1. Ge2N2O (Cmc2_1): DFT-LDA mean atomic volume 13.3 Å3/atom; vs measured: volume = 13.68 Å³/atom (diffraction)
2. GaIn2Al5As8 (I-4m2): GFN1-xTB (tight binding) mean atomic volume 22.7 Å3/atom
3. ReMo2S6 (Cm): rev-vdW-DF2 mean atomic volume 17.6 Å3/atom
4. InAlTe3 (Cm): PBE+D3(BJ) mean atomic volume 29.0 Å3/atom
5. Ag2As2S3Te3 (Cm): GGA-PBE mean atomic volume 27.3 Å3/atom
6. RuW (R-3m): PET-OMat-S (machine-learned potential) mean atomic volume 15.1 Å3/atom
7. Ru4Nb3Ta (Cmmm): GGA-PBEsol mean atomic volume 15.5 Å3/atom
8. alpha-GaTe: MACE-MPA-0+D3(BJ) (machine-learned potential) mean atomic volume 29.3 Å3/atom; vs measured: volume = 29.94 Å³/atom (diffraction)